Computed values

GGA-PBEsol gives NbIrCo2 [#123] (ε_biax = +1.6% in the (110) plane, all other strains zero) (remark: without LO-TO splitting) an ω_max(Γ) of 223 cm^-1.

N12 gives MgHg4STe4 [I-4m2] (+1.5% biaxial strain in the (001) plane, other dimensions held) (remark: without LO-TO splitting) an ω_max(Γ) of 255 cm^-1.

GGA-PBEsol gives ScIr2Ga [#225] (ε_biax = +2% in the (110) plane, all other strains zero) (remark: without LO-TO splitting) an ω_max(Γ) of 275 cm^-1.

GFN1-xTB (tight binding) predicts that Ga5P4Sb [I-4m2] (remark: without LO-TO splitting) has an ω_max(Γ) of 332 cm^-1.

r2SCAN meta-GGA predicts that K2ZnSiS4 [#82] (remark: without LO-TO splitting) has an ω_max(Γ) of 507 cm^-1.

rVV10 predicts that GeSb2Te4 [#160] (shear strain of +1.5% between the [1-100] and [0001] directions) (remark: without LO-TO splitting) has an ω_max(Γ) of 171 cm^-1. When GeSb2Te4 (alloy, R-3m) is measured, the highest zone-centre phonon is 172.5 cm⁻¹ (film, Raman scattering at 633 nm).

GGA-PBEsol gives FeSi2 [#140] (remark: not the ground state; without LO-TO splitting) an ω_max(Γ) of 434 cm^-1.

HISS predicts that CdHgS2 [R3m] (remark: without LO-TO splitting) has an ω_max(Γ) of 307 cm^-1.

PET-MAD-S 1.6 (machine-learned potential) predicts that BaSrF2 [R-3m] (+3% biaxial strain in the (0001) plane, other dimensions held) (remark: without LO-TO splitting) has an ω_max(Γ) of 268 cm^-1.

r2SCAN meta-GGA predicts that SrCaO2 [#141] (uniaxial strain ε = +3% along [110]) (remark: without LO-TO splitting) has an ω_max(Γ) of 364 cm^-1.

EAM (force field) gives Zr4Ta4CuAu3 [#107] (remark: doubtful: it relaxed to a cell whose proportions differ from the given one's by over 8%; without LO-TO splitting) an ω_max(Γ) of 178 cm^-1.

SevenNet-0 (machine-learned potential) predicts that SnGe6Si [#82] (ε_biax = +3% in the (001) plane, all other strains zero) (remark: without LO-TO splitting) has an ω_max(Γ) of 284 cm^-1.